Compound; Space group; Case; Functional; Remark; Result; measured
AuNbS3; Cmcm; neutral H interstitial, 30-atom cell, from the pure elements; OFR2; doubtful: it includes the strain energy of another functional's geometry; ΔE_f 0.66 eV; -
MgTiF6; R-3; Sb substituting for Ti, 1 in 4; hybrid DFT (HSE06); doubtful: it includes the strain energy of another functional's geometry; substitution energy 7.76 eV; -
hexagonal CrPPd; P6̄2m; (101̄0) face, 16.4 Å thin film; hybrid DFT (HSE06); -; "N(E) within ~0.2 eV of E_F 0.192 states/eV per atom; spin polarization near the Fermi level 12.06 %; maximum atom-resolved spin moment 3.585 μB"; -
tetragonal CoRhTi₄; P4/mmm; -; DFT-PBEsol; doubtful; maximum atom-resolved spin moment 0.174 μB; -
tetragonal Cd₂SeTe; P4̄m2; neutral Te self-interstitial, 32-atom simulation cell; DFT-PBEsol; -; "theoretical widest band gap in the vicinity of the Fermi level 0.397 eV; theoretical energy separation between the highest filled and lowest empty states 0.397 eV"; -
rhombohedral titanium dichloride; R3m; 2D form, 3-layer; rVV10; -; electron band mass 1.47 m_0; -
B2 NiAl; Pm-3m; -; DFT (LDA); -; N(E) within ~0.4 eV of E_F 0.406 states/eV per atom; -
LiCrGe2O6; C2/c; (001) surface, 10.2 Å film; hybrid DFT (HSE06); -; theoretical band gap 2.83 eV; -
trigonal Be₂MgN₂; P3̄m1; (101̄1) face, 9.1 Å thin film; MACE-MPA-0 (machine-learned potential); -; specific surface energy 1.42 J m-2; -
tetragonal Mo₄RhV₅; P4/mmm; (110) face, 4.3 Å thin film; HSE12; -; work function φ 4.62 eV; -
AuBO2; C2/c; -; r²SCAN+D3(BJ); -; reciprocal of the direction-averaged inverse hole effective mass 1.721 m_0; -
ilmenite-type MgGeO3; R-3; -; DD-r²SCANH; -; "theoretical widest band gap in the vicinity of the Fermi level 7.409 eV; theoretical energy separation between the highest filled and lowest empty states 7.409 eV"; MgGeO3 (Pbca): optical gap 5.68 eV (polycrystal, 295 K, diffuse reflectance)
monoclinic Ba₂InMg₆; C2/m; (100) face, 15.9 Å thin film; DFT-PBEsol; doubtful; N(E) within ~0.2 eV of E_F 0.624 states/eV per atom; -
tetragonal Ag₅Pt; P4/mmm; (110) face, 6.0 Å thin film; DFT (r2SCAN); doubtful; N(E) within ~0.2 eV of E_F 0.404 states/eV per atom; -
gadolinium phosphide; -; (001)-oriented film, thickness ≈ 8 Å, Y substituted for the outermost Gd; DFT-PBEsol; -; magnetic moment 1.17 Bohr magnetons per atom; -
orthorhombic Ag₂BrCl; Fmm2; (100) face, 16.8 Å thin film; hybrid DFT (HSE06); -; theoretical minimum direct band gap 2.901 eV; -
rhombohedral AlNZr₆; R3̄; -; DFT (r2SCAN); -; heat of formation -0.61 eV atom⁻¹; -
tetragonal Co₂HfNi₂Zn₂Zr; P4̄m2; -; MS-B86bl; doubtful: it includes the strain energy of another functional's geometry; alloy formation enthalpy from the F4̄3m parent compounds ZrCoNiZn and HfCoNiZn 0.673 meV/atom; -
PdAl; P213; Mg substituting for Pd, 1 in 16; N12; doubtful; substitution energy 1.46 eV; -
tetragonal titanium disulfide; I4₁/amd; -; hybrid DFT (HSE06); -; theoretical energy separation between the highest filled and lowest empty states 0.090 eV; -
orthorhombic MnN₃Zn₂; Cmc2₁; (110) face, 9.4 Å thin film; DFT (r2SCAN); not the ground state; ionization energy 4.62 eV; -
monoclinic Ag₂Al; P2₁/m; (010) face, 10.4 Å thin film; HISS; -; work function φ 4.07 eV; -
beta-HgS; F-43m; Re substituting for Hg, 1 in 16; hybrid DFT (HSE06); -; "theoretical widest band gap in the vicinity of the Fermi level 0.671 eV; theoretical energy separation between the highest filled and lowest empty states 0.000 eV"; HgS (F-43m): optical gap 0.54 eV (film, absorption edge from transmission and reflection)
hexagonal AsGa₃N₂; P6₃mc; neutral Ga vacancy (next to 3 N), 48-atom supercell, referenced to the pure elements; DFT-PBEsol; doubtful; ΔE_f 1.30 eV; -
monoclinic In₃La₂Zn₂; P2₁/m; substitutional Ga impurity at the Zn site, substitution level 1/8; DFT (r2SCAN); -; "unit-cell parameter a 4.746 Å; b lattice parameter 7.429 Å; lattice parameter c 10.47 Å; average nearest-neighbor distance at the 5-coordinate dopant site 2.837 Å; atomic volume change ΔΩ/Ω_0 0.117 %"; -
Ni3Sn-type InTi₃; -; substitutional As impurity at the In site, with 25% arsenic; DFT-PBEsol; -; N(E) within ~0.4 eV of E_F 1.139 states/eV per atom; -
rhombohedral BiCsSTe; R3m; (112̄0) face, 13.0 Å thin film; PET-OMat-S (machine-learned potential); -; specific surface energy 0.15 J m-2; -
monoclinic Mo₂S₁₀Sn₂W; Cm; 2D form, 2-layer; GAM; -; electron affinity χ 5.29 eV; -
purple gold (AuAl₂); -; substitutional Na impurity at the Al site, with 12.5% sodium; DFT (r2SCAN); -; "unit-cell parameter a 6.086 Å; average nearest-neighbor distance at the 4-coordinate dopant site 2.740 Å; atomic volume change ΔΩ/Ω_0 3.824 %"; -
Ge₂Mn₃SiZr₃; -; (101̄0)-oriented film, around 11 Å in thickness, indices relative to the ordered structure's axes, outermost Ge exchanged for Sn; hybrid DFT (HSE06); -; "N(E) within ~0.2 eV of E_F 0.392 states/eV per atom; spin polarization near the Fermi level -13.34 %; maximum atom-resolved spin moment 3.678 μB"; -
orthorhombic MnPt₃Si₄Sr₂; C222; substitutional Co impurity at the Pt site (4-fold site), substitution level 1/9; r²SCAN+rVV10; doubtful; substitution energy 1.99 eV; -
monoclinic Cu₂HfSe₃; P2₁/m; -; HLE17; doubtful; reciprocal of the direction-averaged inverse hole effective mass 0.876 m_0; -